{"formula": "orthorhombic SiS2", "sg": "Ibam", "case": "In substituting for Si, 1 in 16", "xc": "r2SCAN+D3(BJ)", "substitution energy [eV]": 2.15}
{"formula": "(11-20) Mg₃STe₂ surface", "sg": "P3m1, No. 156", "case": "8.7 Å film", "xc": "HSE06@PBE", "electron affinity [eV]": 3.06}
{"formula": "ordered W₀.₅Mo₀.₅Te₂", "sg": "Pmn2₁, No. 31", "case": "atomically thin sheet, 1 layer", "xc": "PBE+D3(BJ)", "mean distance to the nearest neighbour [Å]": 2.735, "height between the outermost atoms [Å]": 4.163, "lattice constant a [Å]": 3.426, "lattice constant b [Å]": 6.270}
{"formula": "Si3Ge3N8", "sg": "C2", "xc": "WC", "remark": "doubtful: it includes the strain energy of another functional's geometry", "formation energy [eV/atom]": -0.57}
{"formula": "InAs", "case": "neutral interstitial F, 32-atom cell", "xc": "HSE06+D3(BJ)", "remark": "doubtful", "net spin moment of the cell [μB]": 3}
{"formula": "(11-20) ordered ZnS₀.₅Se₀.₅ surface", "sg": "P3m1, No. 156", "case": "7.9 Å film", "xc": "PBEsol+D3(BJ)", "electron affinity [eV]": 3.82}
{"formula": "(0001) β-Ge₃N₄ surface", "case": "6.2 Å film", "xc": "PBE", "electron affinity [eV]": 5.20}
{"formula": "ordered GaTe₀.₅Se₀.₅", "sg": "R3m, No. 160", "case": "atomically thin sheet, 3 layers", "measured": "GaTe0.5Se0.5 (alloy, monoclinic, C2/m): band gap 1.8 eV (nanostructure, photoluminescence)", "xc": "HSE06@PBE", "calculated smallest direct gap [eV]": 1.216}
{"formula": "SnGeSi₄O₁₂", "sg": "C2, No. 5", "xc": "PBE", "mean distance from Ge to its 4 nearest neighbours [Å]": 1.762, "mean distance from Sn to its 4 nearest neighbours [Å]": 1.945}
{"formula": "Mn₂P₂As₃Cl₃", "sg": "P31m, No. 157", "case": "atomically thin sheet, 2 layers", "xc": "rev-vdW-DF2", "cleavage energy [J/m2]": 0.50}
{"formula": "ordered Mg₀.₂Zn₀.₈O", "sg": "Cm, No. 8", "case": "neutral Zn-site vacancy (site 4 of 4), 30-atom cell, from the pure elements", "xc": "MACE-MPA-0 (machine-learned potential)", "formation energy [eV]": 4.54}
{"formula": "C40 NbGe₂", "xc": "PBEsol", "volume [Å³/atom]": 15.8}
{"formula": "Mn₃Pt", "sg": "P6₃/mmc, No. 194", "measured": "Mn3Pt (Pm-3m): volume 14.08 Å³/atom (diffraction)", "xc": "PET-OMat-S (machine-learned potential)", "volume [Å³/atom]": 12.1}
{"formula": "vacancy-ordered double perovskite Cs2SnCl6", "sg": "Fm-3m", "case": "neutral Cs vacancy, 36-atom cell", "xc": "r2SCAN+D3(BJ)", "largest spin moment on one atom [μB]": 0.038}
{"formula": "(0001) Fe₃Co₂ surface", "sg": "R-3m, No. 166", "case": "4.1 Å film", "xc": "PBE", "mean distance to the nearest neighbour [Å]": 2.302, "distance between the film's outermost nuclei [Å]": 2.877, "shortest distance between two atoms [Å]": 2.262}
{"formula": "Ga₂AlAs₂N", "sg": "Pm, No. 6", "xc": "PBEsol", "mean distance from N to its 4 nearest neighbours [Å]": 2.048, "mean distance from As to its 4 nearest neighbours [Å]": 2.407}
{"formula": "ordered MgGe₀.₅Si₀.₅O₃", "sg": "R3, No. 146", "case": "In replacing Si, 1 in 4", "xc": "B3LYP", "calculated gap between filled and empty levels [eV]": 0.000, "net spin moment of the cell [μB]": 1, "largest spin moment on one atom [μB]": 0.094}
{"formula": "(0001) A-type Y₂O₃ surface", "case": "17.4 Å film", "measured": "Y2O3 (cubic, Ia-3): mean surface energy 1.66 J/m² (surface enthalpy)", "xc": "LDA (VWN)", "remark": "doubtful: it includes the strain energy of another functional's geometry", "surface energy [J/m2]": 1.12}
{"formula": "B20 RuGe", "case": "neutral Ge-site vacancy, 32-atom cell", "xc": "mBJ", "calculated gap between filled and empty levels [eV]": 0.000}
{"formula": "Sc3In2N5", "sg": "I4/mmm", "xc": "PBEsol", "hole mass (harmonic mean over directions) [m_e]": 0.527, "shear modulus (Hill average) [GPa]": 127.2, "Young's modulus (Hill average) [GPa]": 314.0, "elastic constant C11 [GPa]": 391.6, "elastic constant C12 [GPa]": 84.48}
{"formula": "ordered Hf₀.₅Zr₀.₂₅Ti₀.₂₅O₂", "sg": "I-4, No. 82", "xc": "PBE", "mean electronic relative permittivity": 5.521, "long-wavelength refractive index (mean over directions)": 2.350, "birefringence (extraordinary less ordinary index)": -0.140}
{"formula": "(001) Pd surface", "case": "7.8 Å film", "xc": "PBEsol", "density of states within about 0.2 eV of the Fermi level [states/eV per atom]": 2.099}
{"formula": "WMo₂Si₆", "sg": "C222, No. 21", "xc": "LDA", "remark": "doubtful: it includes the strain energy of another functional's geometry", "formation energy [eV/atom]": -0.48}
{"formula": "(100) ordered Ta₀.₅Nb₀.₅N surface", "sg": "Imm2, No. 44", "case": "8.9 Å film", "xc": "rev-vdW-DF2", "work function [eV]": 4.49}
{"formula": "ordered Hf₀.₅Ti₀.₅SeTe", "sg": "P2/m, No. 10", "xc": "PBE+D3(BJ)", "lattice constant a [Å]": 6.335, "lattice constant b [Å]": 3.657, "lattice constant c [Å]": 6.427}
{"formula": "(10-10) ordered Zr₀.₅Ti₀.₅N surface", "sg": "R-3m, No. 166", "case": "4.5 Å film", "xc": "LDA", "surface energy [J/m2]": 3.23}
{"formula": "Cr₂S₃", "sg": "R-3, No. 148", "measured": "ordered moment 1.72 μB (β, for Cr, 4.2 K, Cr I site)", "xc": "PBEsol", "largest spin moment on one atom [μB]": 2.354}
{"formula": "CrFeO₃", "sg": "R32, No. 155", "case": "Mn replacing Cr, 1 in 8", "xc": "SCAN", "net spin moment of the cell [μB]": 0.994, "largest spin moment on one atom [μB]": 3.985}
{"formula": "WSeTe", "sg": "P6₃mc, No. 186", "case": "atomically thin sheet, 3 layers", "xc": "PBE+D3(BJ)", "cleavage energy [J/m2]": 0.70}
{"formula": "Cu2Al5", "sg": "P-1", "xc": "WC", "density of states within about 0.2 eV of the Fermi level [states/eV per atom]": 0.324}
{"formula": "CsAs4F13", "sg": "I-4", "case": "neutral F vacancy (site 2 of 4), 36-atom cell, from the pure elements", "xc": "PBEsol", "formation energy [eV]": 4.29}
{"formula": "MgI₂", "case": "atomically thin sheet", "xc": "HSE06", "calculated band gap [eV]": 4.61}